PET-MAD-S 1.6 (machine-learned potential) run on BaCa2PSb (P4mm) (remark: without LO-TO splitting) finished: top zone-centre optical mode = 316 cm-1
HSE06 hybrid DFT run on Os2S5 (C2/m) finished: E_form = 0.11 eV/atom
PET-OMAD-S+D3(BJ) (machine-learned potential) run on 3R-tungsten disulfide (R3m) finished: volume per atom = 16.5 Å3/atom [experiment: volume = 17.74 Å³/atom (diffraction)]
HSE06 hybrid DFT run on MoPt2Cu (P4/mmm) (remark: doubtful: it includes the strain energy of another functional's geometry) finished: E_form = -0.33 eV/atom
DFT-LDA run on AuNiSn4 (P4/mmm) finished: electronic density of states near the Fermi level (within about 0.2 eV) = 0.394 states/eV per atom
LAK run on S4Sn3Sr (R-3m) finished: volume per atom = 27.1 Å3/atom
PBEsol+D3 run on CaGaH5 (F-43m) finished: E_form = -0.29 eV/atom
r2SCAN meta-GGA run on SrMg2TeO6 (R-3) finished: ρ = 4.708 g/cc, mean nearest-neighbour distance = 2.002 Å, unit-cell parameter a = 5.563 Å, c lattice constant = 14.20 Å, mean distance d_avg of the 6 nearest atoms from the Mg site = 2.164 Å
DFT (PBEsol) run on Bi2In3O4Sc (Amm2) finished: volume per atom = 18.5 Å3/atom
DFT (PBEsol) run on Pt5Ga (C2/m) finished: volume per atom = 14.9 Å3/atom
optPBE-vdW run on GaIn3 (Pm-3m) finished: E_form = 0.03 eV/atom
DFT (PBEsol) run on CdMg3Se4 (R-3m) finished: wavenumber of the lowest-lying optical phonon at the Brillouin zone centre (negative if imaginary) = 62.64 cm-1, relative permittivity εr (electronic contribution, averaged over directions) = 7.716, long-wavelength refractive index n∞ averaged over polarisation directions = 2.778, birefringence Δn (ne − no) = -0.011